EuGe3 (P63/mmc): calculated and measured properties

Lattice constant c
- calculated, PBEsol: 4.85 Å
- expt.: 4.953 Å (293 K, synchrotron powder XRD)

Lattice constant a
- calculated, PBEsol: 6.215 Å
- expt.: 6.409 Å (293 K, synchrotron powder XRD)